Calculated properties

crystal & symmetry & case & experiment & theory & remark & result \\
\hline
NbTiSi2 & Pmm2, no. 25 & - & - & PBEsol & - & DOS near EF (about ±0.2 eV) 0.582 states/eV per atom; average vF 4.601 10⁵ m/s \\
CoBa2Si2O7 & P-42_1m, no. 113 & +3% [110]/[001] shear strain & - & PET-OMat-S (machine-learned potential) & - & E_strain 1.779 meV/atom; tangential stress 1.188 GPa \\
Ga5SbSe4Te5 & Cm, no. 8 & - & - & MACE-MPA-0 (machine-learned potential) & doubtful: it relaxed to a cell whose proportions differ from the given one's by over 8% & formation enthalpy -0.3 eV atom⁻¹ \\
wurtzite GaSb & P63mc & on the lattice of AlSb & GaSb (P63mc): band gap 0.84 eV (nanostructure, monochromated valence EELS onset) & HSE06 & - & calculated Eg (direct) 0.406 eV \\